Simulation summary

YB6 (space group Pm-3m), potassium at the yttrium position (KY), 1 of 4 replaced by DFT-PBEsol → DOS near EF (about ±0.4 eV) 0.087 states/eV per atom
Pb7S2Se2Te3 (space group C2/m), neutral Pb vacancy (site 1 of 4), 42-atom cell by hybrid DFT (HSE06) → theoretical largest energy gap near the Fermi level 1.056 eV, theoretical ε(lowest unoccupied) − ε(highest occupied) 0.000 eV
AuAg5 (space group P-62m) by DFT (r2SCAN) → DOS near EF (about ±0.2 eV) 0.275 states/eV per atom
Rb2AsOF5 (space group I4mm) by DFT (r2SCAN) (remark: doubtful) → hole effective mass mh* harmonically averaged over directions 4.003 m_e
pyrochlore Mn2Sb2O7, nitrogen at the oxygen position (NO) (4-fold site), 1 of 28 replaced by r2SCAN+rVV10 (remark: not the ground state; doubtful: it includes the strain energy of another functional's geometry) → substitutional energy 4.31 eV
Li2CaHfF8 (space group I-4), neutral hafnium interstitial (Hf_i), 24-atom supercell, referenced to the pure elements by MS1 (remark: doubtful: it includes the strain energy of another functional's geometry) → formation energy E_f 5.64 eV
(010)-oriented NaHClBr surface (space group Cm), thickness t = 6.6 Å by TASK → ionization potential 6.88 eV
ordered Hf0.5Ti0.5Al (space group P4/mmm), zirconium at the hafnium position (ZrHf), 1 of 8 replaced by DFT-PBEsol → substitutional energy -0.18 eV
Sc4CBiPb (space group Cmcm) by HISS+SOC → DOS near EF (about ±0.4 eV) 0.528 states/eV per atom
palmierite-type Ba3Nb2O8 (space group R-3m), Hf substituting for Ba (4-fold site), 1 in 6 by DFT-PBEsol (remark: doubtful) → substitutional energy 4.46 eV
NbWSe3Te (space group P3m1), antimony at the tellurium position (SbTe) (site 2 of 2), 1 of 6 replaced by PET-OMat-S (machine-learned potential) (remark: doubtful: it includes the strain energy of another functional's geometry) → substitutional energy 0.90 eV
(110)-oriented MnRhNiGa surface (space group F-43m), thickness t = 4.2 Å by PBEsol+DMFT → theoretical energy gap 0.00 eV
(100)-oriented CaPd2Zn2 surface (space group I4/mmm), thickness t = 8.2 Å by hybrid DFT (HSE06) → DOS near EF (about ±0.2 eV) 0.290 states/eV per atom
CoPtNi3Al3 (space group P4mm), neutral Co vacancy, 32-atom cell, from the pure elements by r2SCAN+rVV10 → formation energy E_f 1.21 eV
La2O (space group P4/mmm), phosphorus at the oxygen position (PO), 1 of 8 replaced by DFT (r2SCAN) → DOS near EF (about ±0.4 eV) 0.850 states/eV per atom
Zn3V2O8 (space group Cmce), titanium at the zinc position (Ti_Zn) (site 2 of 2), 1 of 6 replaced by LDA+U → theoretical largest energy gap near the Fermi level 1.800 eV, theoretical ε(lowest unoccupied) − ε(highest occupied) 0.781 eV; vs experiment: undoped Zn3V2O8 (Cmce): band gap 2.96 eV (powder, UV-vis absorption edge with integrating sphere)